Simulation summary

Calculations on AlTiO₃ in R3̄, No. 148 (under biaxial strain of +1% in the (0001) plane) with GAM yield a calculated band-gap energy of 0.00 eV.
With DFT-HSE06, we obtain for AlGaAsSb in R3m, No. 160 (under biaxial strain of -3% in the (0001) plane) a calculated band-gap energy of 0.34 eV.
Calculations on β-vanadium pentoxide with DD-r²SCANH yield a calculated band-gap energy of 3.16 eV. In the lab, V2O5 (orthorhombic, Pmmn) shows an optical gap of 2.2 eV (single crystal, optical absorption edge).
With r²SCAN+D3(BJ)-ATM, we obtain for Rb₂Po in I4/mmm, No. 139 a calculated band-gap energy of 1.88 eV.
With GW (G0W0@HSE06), we obtain for antimony tribromide in P1̄, No. 2 (pressure: 4 GPa) a calculated band-gap energy of 3.06 eV.
Calculations on IrPt2Al3 in Cmmm with r²SCAN+rVV10 yield a calculated band-gap energy of 0.00 eV.
Calculations on full-Heusler InNi₂Sc with HISS yield a calculated band-gap energy of 0.00 eV.
With rMS-RPBEl, we obtain for Co2RuSn in Fm-3m a calculated band-gap energy of 0.00 eV.
Calculations on magnesium telluride in F4̄3m, No. 216 with DFT-HSE06 yield a calculated band-gap energy of 3.26 eV. In the lab, it shows a band gap of 3.4 eV (zincblende, direct, low temperature).
With DFT-PBEsol, we obtain for Zn₃Cd₂MgTe₆ in P3m1, No. 156 a calculated band-gap energy of 0.85 eV.
Calculations on CuHf₃ in P4/mmm, No. 123 with LAK yield a calculated band-gap energy of 0.00 eV.
With DFT-HSE06, we obtain for Pb₂OFBr in Cmme, No. 67 a calculated band-gap energy of 3.30 eV.
With DFT-HSE06, we obtain for Ca₂MgNBi in P4/mmm, No. 123 (keeping the Ca₂MgNSb lattice) a calculated band-gap energy of 0.00 eV.
Calculations on NiAs-type BaO in P63/mmc (+2% biaxial strain in the (10-10) plane, other dimensions held) with vdW-DF2 yield a calculated band-gap energy of 2.47 eV. Experiment gives unstrained BaO (rocksalt, Fm-3m) a band gap of 4.0 eV.
Calculations on Sn₂ZrCaO₇ in C2, No. 5 with DFT-PBEsol yield a calculated band-gap energy of 2.77 eV.
Calculations on Co5Al3 in Im-3m with DFT-HSE06 yield a calculated band-gap energy of 0.00 eV.
With DFT-HSE06, we obtain for MoTiNb₂ in Cmm2, No. 35 (keeping the Nb₂WMo lattice) a calculated band-gap energy of 0.00 eV.
Calculations on Al₄P₃As in R3̄m, No. 166 with HSE12s yield a calculated band-gap energy of 0.00 eV.
Calculations on AlSc₃N₄ in Amm2, No. 38 with DFT-HSE06 yield a calculated band-gap energy of 3.50 eV.
With PBEsol+DMFT, we obtain for AuNb in P4/mmm, No. 123 a calculated band-gap energy of 0.00 eV.
With DFT-HSE06, we obtain for GaInAu₂SeTe₃ in P1, No. 1 (pressure: 6 GPa) a calculated band-gap energy of 1.05 eV.
With PBE0, we obtain for ScAlN2 in I41/amd a calculated band-gap energy of 2.80 eV.
Calculations on CuScMgTe₃ in P2₁/m, No. 11 with HISS+SOC yield a calculated band-gap energy of 1.17 eV.
Calculations on Mg₄K₂Cs₂SbAs₃ in I4mm, No. 107 with DFT-HSE06 yield a calculated band-gap energy of 1.59 eV.
Calculations on Hg₂LiBSe₄ in I4̄, No. 82 (under biaxial strain of -1.5% in the (001) plane) with PBE0 yield a calculated band-gap energy of 2.37 eV.
With DFT-HSE06, we obtain for MoTi₃C₂N₂ in P4mm, No. 99 a calculated band-gap energy of 0.00 eV.
With rev-vdW-DF2, we obtain for B₄PAs₂Sb in Pmm2, No. 25 a calculated band-gap energy of 0.69 eV.
With DFT-PBEsol, we obtain for LaBaO in P4/nmm, No. 129 (remark: doubtful: it relaxed to a cell whose proportions differ from the given one's by over 8%) a calculated band-gap energy of 0.00 eV.
Calculations on Al₃P₂Sb in I4̄m2, No. 119 with DFT-HSE06 yield a calculated band-gap energy of 1.66 eV.
With r²SCANh, we obtain for AlGaInN₃ in P3m1, No. 156 a calculated band-gap energy of 1.86 eV.
With DFT-HSE06, we obtain for ZnAlZr in I4mm, No. 107 a calculated band-gap energy of 0.00 eV.
Calculations on InGaN2 in R3m (+1% biaxial strain in the (0001) plane) with r²SCAN0 yield a calculated band-gap energy of 2.13 eV. As measured, In0.5Ga0.5N (alloy, wurtzite, P63mc) has a band gap of 1.75 eV (film, 295 K, optical absorption).